Computed values

calcium orthogermanate (space group Fddd, orthorhombic), B replacing Ge, substituted fraction x = 1/4
functional: r2SCAN+D3(BJ)
theoretical widest gap near the Fermi level: 3.706 eV
theoretical gap between filled and empty levels: 0.222 eV

wurtzite-derived zinc silicon nitride, Br replacing N (site 1 of 2), 6.25% Br doping
functional: DFT-HSE06
remark: doubtful: the cells may differ in a second way, such as a distortion that only some of them made, so their differences needn't come from the stated change
theoretical widest gap near the Fermi level: 2.565 eV
theoretical gap between filled and empty levels: 1.821 eV

wurtzite-derived beryllium silicon nitride, Ge replacing Be, substituted fraction x = 1/8
functional: HISS
theoretical widest gap near the Fermi level: 3.209 eV
theoretical gap between filled and empty levels: 2.947 eV

Mg$_{2}$GaSbN$_{4}$ (space group Pmn2$_{1}$, orthorhombic), Au replacing Mg, substituted fraction x = 1/8
functional: DFT-HSE06
remark: doubtful
theoretical widest gap near the Fermi level: 1.143 eV

magnesium pyrosulfate (space group P-1, triclinic), Sb replacing Mg (site 1 of 2), 25% Sb doping
functional: N12-SX
theoretical widest gap near the Fermi level: 2.887 eV
theoretical gap between filled and empty levels: 2.219 eV
net spin moment of the cell: 1 μB
largest spin moment on one atom: 0.675 μB

In$_{2}$AlBP$_{4}$ (space group Amm2, orthorhombic), Ga replacing Al, substituted fraction x = 1/4
functional: WC
theoretical widest gap near the Fermi level: 0.271 eV
theoretical gap between filled and empty levels: 0.271 eV

Cs$_{2}$Co$_{3}$S$_{4}$ (space group C2/m, monoclinic), Rb replacing Cs, substituted fraction x = 1/8
functional: r2SCANh
theoretical widest gap near the Fermi level: 1.655 eV
theoretical gap between filled and empty levels: 1.655 eV
net spin moment of the cell: 36 μB
largest spin moment on one atom: 2.579 μB

SrCa$_{8}$Sb$_{6}$ (space group R-3, rhombohedral), neutral Ar in an interstitial position, periodic cell with 30 atoms
functional: DD-RSH-CAM
theoretical widest gap near the Fermi level: 1.681 eV
theoretical gap between filled and empty levels: 1.681 eV

V5S8 (space group C2/m), Au substituting for S (site 2 of 3), 1 in 16
functional: DFT-HSE06
theoretical widest gap near the Fermi level: 0.692 eV
theoretical gap between filled and empty levels: 0.692 eV
net spin moment of the cell: 19 μB
largest spin moment on one atom: 1.983 μB

InGa4AlP6 (space group Pmm2)
functional: MS0
theoretical widest gap near the Fermi level: 2.000 eV
theoretical gap between filled and empty levels: 2.000 eV

tetragonal LaVO4 (space group I41/amd)
functional: HSE12
theoretical widest gap near the Fermi level: 5.198 eV
theoretical gap between filled and empty levels: 5.198 eV
experiment: LaVO4 (monoclinic monazite, P21/c): band gap 3.5 eV (powder)

MgCr$_{3}$VS$_{8}$ (space group R3m, rhombohedral), Sn replacing Cr, substituted fraction x = 1/6
functional: DFT-r2SCAN
theoretical widest gap near the Fermi level: 0.612 eV
theoretical gap between filled and empty levels: 0.612 eV

BeCdSe$_{2}$ (space group P-4m2, tetragonal)
functional: PBEsol+D3
theoretical widest gap near the Fermi level: 1.394 eV
theoretical gap between filled and empty levels: 1.394 eV

Pb$_{5}$SSe$_{3}$Te (space group Cm, monoclinic)
functional: M06-HF
theoretical widest gap near the Fermi level: 5.475 eV
theoretical gap between filled and empty levels: 5.475 eV

NaScP2S6 (space group Fdd2), Zr substituting for Sc, 1 in 4
functional: DFT-HSE06
theoretical widest gap near the Fermi level: 2.213 eV
theoretical gap between filled and empty levels: 1.335 eV
net spin moment of the cell: 1 μB
largest spin moment on one atom: 0.535 μB

NaCuS (space group P63/mmc)
functional: DFT-HSE06
theoretical widest gap near the Fermi level: 1.478 eV
theoretical gap between filled and empty levels: 1.478 eV

KSrRhH$_{6}$ (space group F-43m, cubic), Ru replacing Rh, substituted fraction x = 1/8
functional: DFT-PBEsol
theoretical widest gap near the Fermi level: 2.238 eV
theoretical gap between filled and empty levels: 0.000 eV

Zr$_{2}$Sn$_{2}$S$_{3}$Se$_{5}$ (space group P3m1, trigonal), Te replacing Se (site 2 of 5), substituted fraction x = 1/20
functional: HISS
theoretical widest gap near the Fermi level: 0.916 eV
theoretical gap between filled and empty levels: 0.916 eV

CdI2-type nickel dioxide
functional: DD-r2SCANH
theoretical widest gap near the Fermi level: 2.273 eV
theoretical gap between filled and empty levels: 2.273 eV

MgMoN$_{2}$ (space group P6$_{3}$/mmc, hexagonal), Sb replacing Mg, substituted fraction x = 1/8
functional: DFT-HSE06
theoretical widest gap near the Fermi level: 0.660 eV
theoretical gap between filled and empty levels: 0.000 eV

Cd8S2Se5Te (space group Cm), Cl substituting for S (site 2 of 2), 1 in 4
functional: DFT-r2SCAN
theoretical widest gap near the Fermi level: 0.568 eV
theoretical gap between filled and empty levels: 0.000 eV

ScCrS3 (space group R-3), Hf substituting for Sc, 1 in 6
functional: optB88-vdW
theoretical widest gap near the Fermi level: 0.547 eV
theoretical gap between filled and empty levels: 0.000 eV

corundum (alumina), Au replacing Al, substituted fraction x = 1/16
functional: DFT-HSE06
theoretical widest gap near the Fermi level: 3.204 eV
theoretical gap between filled and empty levels: 2.520 eV
net spin moment of the cell: 2 μB
largest spin moment on one atom: 0.932 μB
experiment: undoped Al2O3 (sapphire, R-3c): band gap 9.25 eV

MgCd5SeTe5 (space group Pm), S substituting for Te (site 1 of 5), 1 in 10
functional: HSE12
theoretical widest gap near the Fermi level: 1.779 eV
theoretical gap between filled and empty levels: 1.779 eV

CaGeO3 perovskite (space group Pnma)
functional: HISS+SOC
theoretical widest gap near the Fermi level: 5.087 eV
theoretical gap between filled and empty levels: 5.087 eV

MgCd$_{2}$Zn$_{2}$O$_{5}$ (space group I-4m2, tetragonal)
functional: DFT-HSE06
theoretical widest gap near the Fermi level: 1.948 eV
theoretical gap between filled and empty levels: 1.948 eV

Rb5NaO2Te (space group P4/mmm), Cl substituting for Te, 1 in 4
functional: DFT-HSE06
remark: doubtful
theoretical widest gap near the Fermi level: 1.035 eV
net spin moment of the cell: 1 μB

HfGeO4 (space group I41/a), Ir substituting for Ge, 25% Ir
functional: DFT (LDA)
remark: doubtful
theoretical widest gap near the Fermi level: 1.533 eV

ilmenite-type zinc metasilicate (space group R-3, rhombohedral)
functional: HSE06+SOC
theoretical widest gap near the Fermi level: 5.931 eV
theoretical gap between filled and empty levels: 5.931 eV

K2CaCdSb2 (space group P-4m2), In substituting for Cd, 1 in 4
functional: vdW-DF-cx
theoretical widest gap near the Fermi level: 0.463 eV
theoretical gap between filled and empty levels: 0.000 eV

InPS3Se (space group P1), Tl substituting for In, 25% Tl
functional: DFT-HSE06
theoretical widest gap near the Fermi level: 2.362 eV
theoretical gap between filled and empty levels: 2.362 eV

M'-yttrium tantalate
functional: DD-r2SCANH
theoretical widest gap near the Fermi level: 6.654 eV
theoretical gap between filled and empty levels: 6.654 eV
experiment: optical gap 5.1 eV (at an unstated temperature, from absorption and luminescence, on a powder)